Computed values

vdW-DF-C09 run on Al2Au3Sc (P4/mmm) finished: calculated E_gap = 0.00 eV
rVV10 run on ordered Ga0.875Al0.125Te (P3m1) (remark: doubtful: the gap is so narrow that the bands may be crossed or inverted) finished: calculated E_gap = 0.03 eV
PBEsol run on In2ScYN4 (R-3m), P = 10 GPa finished: calculated E_gap = 1.93 eV
r2SCAN+D3(BJ) run on ordered Cd0.25Hg0.25Zn0.5Te (I-4) finished: calculated E_gap = 1.00 eV
GW (G0W0@HSE06) run on ordered Al1.5Ga0.5S2Te (Cm) finished: calculated E_gap = 3.75 eV
TPSS run on Cd2HgSe3 (Cc) finished: calculated E_gap = 0.22 eV
HSE06 run on PbAlLa2 (Amm2) finished: calculated E_gap = 0.00 eV
HSE06 run on ordered MgS0.5Se0.5 (P-4m2), uniaxially strained by +2.4% along [001], zero transverse strain finished: calculated E_gap = 3.73 eV
SCAN run on Cs2SnCl5Br (I4mm) finished: calculated E_gap = 2.68 eV
HSE06 run on LuO (P63/mmc) finished: calculated E_gap = 0.00 eV
PBEsol run on TeO2 (Fdd2), +4.5% [100]/[010] shear strain (remark: doubtful: it relaxed to a cell whose proportions differ from the given one's by over 8%) finished: calculated E_gap = 3.26 eV; vs experiment: unstrained TeO2 (P41212): band gap 3.58 eV (powder, 295 K, diffuse reflectance)
GW (G0W0@HSE06) run on Ca2NH (R-3m) finished: calculated E_gap = 3.38 eV
DSH run on BiAuS2 (R-3m), biaxial ε∥ = -0.75%, (0001) plane finished: calculated E_gap = 1.64 eV
HSE06 run on Nb2TiAu2 (I4/mmm), on the lattice of Nb2VAu2 finished: calculated E_gap = 0.00 eV
HSE06 run on r-BN, biaxial ε∥ = -1%, (0001) plane finished: calculated E_gap = 5.42 eV; vs experiment: unstrained BN (3-layer polytype, R3m): optical gap 5.95 eV (8 K, micro-photoluminescence)
HSE06 run on Sc2SbTe (R-3m), fixed Sc2SbSe cell finished: calculated E_gap = 0.00 eV